Calculated properties

Crystal  Symmetry  Functional  Result  observed
Sc6AsSe3  P21/m  DFT-r2SCAN  Se 4p electron count per atom (filled states) 4.7; EF-referenced center of mass of the occupied Se 4p partial DOS -5.08 eV  -
lithium hexafluoroplatinate(IV) (Li2PtF6)  P42/mnm  DFT-r2SCAN  volume 10.8 Å^3/atom  volume = 10.93 Å³/atom (150 K, diffraction)
Ba3Rh4In2  C2/m  DFT-r2SCAN  shear modulus of elasticity 20.2 GPa; Young's modulus (Y) 54.4 GPa; Poisson's ratio 0.35; ρ 7.45 g cm⁻³; bulk modulus −V(∂P/∂V) 58.4 GPa; universal anisotropy index A^U 0.78  -
Sc3AuC  Imma  DFT-r2SCAN  CIELAB lightness L* 72; a* -4; CIELAB b* 1; CIE 1976 a,b chroma 4  -
Ca3MgSn2  Ibam  DFT-HSE06  calculated electronic band gap 0.50 eV  -
VNi2Cu  P4/mmm  DFT-r2SCAN  V 3d electron count per atom (filled states) 4.0; EF-referenced center of mass of the occupied V 3d partial DOS -2.06 eV; Ni 3d electron count per atom (filled states) 8.8; EF-referenced center of mass of the occupied Ni 3d partial DOS -2.03 eV; Cu 3d electron count per atom (filled states) 9.8; EF-referenced center of mass of the occupied Cu 3d partial DOS -2.83 eV  -
Sc4Hf2Sn3C3  C2/c  DFT-r2SCAN  EF-referenced center of mass of the occupied Sn 5p partial DOS -2.63 eV; C 2p electron count per atom (filled states) 3.4; EF-referenced center of mass of the occupied C 2p partial DOS -2.70 eV  -
CuInZrS3  Cmcm  DFT-r2SCAN  non-SOC r2SCAN band gap 0.69 eV  -